r2SCAN+rVV10 predicts that orthorhombic Al$_{2}$BaTe$_{4}$ in Ama2 has an average volume per atom of 35.6 A^3/atom. As measured, Al2BaTe4 (P4/nbm) has a volume of 34.77 Å³/atom (diffraction).

r2SCAN+rVV10 gives rhombohedral ordered Hg$_{0.25}$Zn$_{0.75}$ in R$\bar{3}$m an average volume per atom of 16.7 A^3/atom.

r2SCAN+rVV10 gives monoclinic RuRbOF$_{4}$ in P2$_{1}$/m an average volume per atom of 15.1 A^3/atom.

r2SCAN+D4 predicts that monoclinic H$_{4}$P$_{2}$O$_{2}$ in P2$_{1}$ has an average volume per atom of 11.7 A^3/atom.